DFT results

## LaPbAlTiO6 in F-43m, +2% uniaxial strain along [001]
HSEsol results
calculated band gap: 3.71 eV

## YAlO3 in R-3c, on the lattice of InAlO3
HSE06@PBE results
calculated band gap: 6.97 eV

## ordered Sc$_{0.5}$Al$_{0.5}$N in R$\bar{3}$m
DFT-PBEsol results
calculated band gap: 0.65 eV

## monoclinic ZrO2 in P21/c
HSE03 results
calculated band gap: 4.96 eV
lab value: band gap = 5.5 eV

## Al2AsSb in P-4m2, +2% uniaxial strain along [110]
GW (G0W0@PBE) results
calculated band gap: 1.13 eV

## HfZrO4 in I41/a, +1.5% uniaxial strain along [001]
GLLB-SC results
calculated band gap: 7.50 eV

## Mn$_{2}$FeCo in P4/mmm, +1% uniaxial strain along [001]
DFT-PBEsol results
calculated band gap: 0.00 eV

## ordered GeZr$_{0.5}$Ti$_{0.5}$O$_{3}$ in Pmm2
PBE+U results
calculated band gap: 1.68 eV

## ZnN4H8Br2 in C2/m
HSE06@PBE results
calculated band gap: 5.70 eV

## PbSn$_{3}$O$_{8}$ in Cmmm
DFT-HSE06 results
calculated band gap: 1.84 eV

## ordered Si$_{2.5}$Ge$_{0.5}$N$_{4}$ in Pm
HSE06@PBE results
calculated band gap: 5.63 eV

## FePd in R$\bar{3}$m
SCAN results
calculated band gap: 0.00 eV

## Th$_{2}$Cu in I4/mcm
DFT-r2SCAN results
calculated band gap: 0.00 eV
lab value: band gap = 0 eV (a metal, no gap)

## ordered CuTe$_{0.5}$Se$_{0.5}$ in P$\bar{6}$m2, at 6 GPa
DFT-PBE results
calculated band gap: 0.00 eV

## CaHfO$_{3}$ in Pm$\bar{3}$m, on the lattice of SrHfO3
DFT-PBE results
calculated band gap: 3.63 eV

## ordered SrHf$_{0.5}$Zr$_{0.5}$O$_{3}$ in Amm2
DFT-r2SCAN results
calculated band gap: 4.15 eV

## MgNiS$_{2}$ in Fd$\bar{3}$m, on the lattice of MnNiS2
DFT (LDA) results
calculated band gap: 0.00 eV

## ordered Ge$_{0.4}$Si$_{0.6}$ in Cm
DFT-HSE06 results
calculated band gap: 1.12 eV

## Cs2TeI6 in Fm-3m
DFT-HSE06 results
calculated band gap: 1.82 eV
lab value: optical gap = 1.52 eV (optical)

## Al3PAsSb in P3m1, -4.5% biaxial strain in the (0001) plane, other dimensions held
DFT (LDA) results
calculated band gap: 0.00 eV

## Hf$_{2}$V in P$\bar{3}$m1, on the lattice of Hf2Ta
DFT-PBE results
calculated band gap: 0.00 eV

## Al5NP2As2 in R3m, on the lattice of Ga5NP2As2
HSE03 results
calculated band gap: 0.56 eV

## MgF$_{2}$ in Imma, started as Imma
AM05 results
calculated band gap: 6.66 eV
lab value: MgF2 (P42/mnm): band gap = 12.0 eV

## CrFeO$_{3}$ in R32, +0.75% biaxial strain in the (11-20) plane
PW91 results
calculated band gap: 0.49 eV
lab value: unstrained CrFeO3 (alloy, R-3c): band gap = 1.67 eV (diffuse reflectance at room temperature)

## HfSSe in C2/m, at 4.5 GPa
rev-vdW-DF2 results
remark: doubtful: so small a gap may close between the k-points
calculated band gap: 0.09 eV

## Li$_{2}$HfWO$_{6}$ in R3, -4.5% uniaxial strain along [0001]
HSE06@PBE results
calculated band gap: 4.92 eV

## ordered Al$_{0.75}$Ga$_{0.25}$P in P$\bar{4}$3m, -0.8% biaxial strain in the (111) plane
GW (G0W0@PBEsol) results
calculated band gap: 2.15 eV

## B$_{2}$S$_{2}$Te in I4$_{1}$md
HSE06@PBE results
calculated band gap: 2.69 eV

## HgZn3S4 in Pm
HSE06@PBE results
calculated band gap: 2.17 eV

## Cd$_{3}$Hg$_{3}$S$_{5}$Se in P3m1
DFT-r2SCAN results
remark: doubtful: the gap is so narrow that the bands may be crossed or inverted
calculated band gap: 0.04 eV

## BiTaO4 in I41/a
DFT-PBE results
calculated band gap: 3.31 eV
lab value: BiTaO4 (P-1): band gap = 2.77 eV (powder, UV-visible diffuse reflectance)

## Ti$_{4}$GeC$_{3}$ in P$\bar{4}$3m
DFT-HSE06 results
calculated band gap: 0.00 eV